Crystal, Symmetry, Case, Method, Remark, Highest optical phonon frequency at Γ [cm-1], experiment
SiO2, R32, at 20 GPa, PBEsol, without LO-TO splitting, 1252, "SiO2 (rutile (stishovite), P42/mnm) at ambient pressure: highest zone-centre phonon 967 cm⁻¹ (Raman scattering)"
W2Ru5Ir, #38, -, PET-OMAD-S (machine-learned potential), without LO-TO splitting, 257, -